Ga5AlN3Sb3 (space group Pm, monoclinic); PBE; formation energy -0.09 eV atom⁻¹
alpha-Ca; PBE; mean atomic volume 42.2 Å^3/atom; vs experiment: volume 43.34 Å³/atom (diffraction)
Fe5Pt3Ni2 (space group P4/mmm); rSCAN (remark: doubtful: it includes the strain energy of another functional's geometry); formation energy -0.19 eV atom⁻¹
Mo (space group Fm-3m, cubic); MEAM (force field); E − E_bcc 165.6 meV atom⁻¹
FeNi2O4 (space group Fd-3m), +1.6% biaxial strain in the (001) plane; LAK (remark: doubtful); electronic density of states near the Fermi level (within about 0.4 eV) 0.777 states/eV per atom
HfTiO4 (space group Pmmm); LDA (remark: doubtful: it includes the strain energy of another functional's geometry); formation energy -3.70 eV atom⁻¹; vs experiment: HfTiO4 (orthorhombic alpha-PbO2 type, disordered, Pbcn): formation enthalpy -2034 kJ/mol, or -3.513 eV/atom (powder, 298 K, oxide-melt solution calorimetry with tabulated oxide enthalpies)
ordered In0.8Ga0.2Sb0.2As0.8 (space group I4mm, tetragonal); LDA (remark: doubtful: it relaxed to a cell whose proportions differ from the given one's by over 8%); mean atomic volume 22.5 Å^3/atom
hcp Ag (space group P63/mmc); PBEsol; electronic density of states near the Fermi level (within about 0.2 eV) 0.288 states/eV per atom; Fermi-surface average of v_F 13.00 10⁵ m/s
Al6P5As (space group P3m1, trigonal); LDA; calculated minimum vertical band gap 2.166 eV
Mo3Cr3Si2 (space group R32), +1.5% uniaxial strain along [0001]; PBE; electronic density of states near the Fermi level (within about 0.2 eV) 0.663 states/eV per atom; energy relative to the unstrained structure 2.849 meV atom⁻¹; stress along the uniaxial loading direction (positive for tension) 4.592 GPa
hafnium niobium titanium oxide (HfNbTi2O8) (space group Pmmm, orthorhombic), (001)-plane biaxial strain: -1.2%; r²SCAN; mean atomic volume 11.1 Å^3/atom
Ge2ZrNbO6 (space group Pmm2, orthorhombic); PBEsol; electronic density of states near the Fermi level (within about 0.2 eV) 0.226 states/eV per atom
nickel oxide (NiO), sheet, biaxially strained in plane by +1%; LDA; magnetic moment 0.50 μB/atom
tin sulfide (SnS2) (space group I-42d, tetragonal); PET-MAD-S 1.6+D3(BJ) (machine-learned potential); mean atomic volume 26.9 Å^3/atom
zinc-blende AlAs (space group F-43m, cubic); HSE06; calculated minimum vertical band gap 2.845 eV; vs experiment: smallest direct gap 3.03 eV (zincblende, 300 K, excitonic gap, high impurity content, photoluminescence)
YScInN3 (space group P3m1); r²SCAN+D3(BJ) (remark: doubtful); hole effective mass m_h* harmonically averaged over directions 0.434 m_e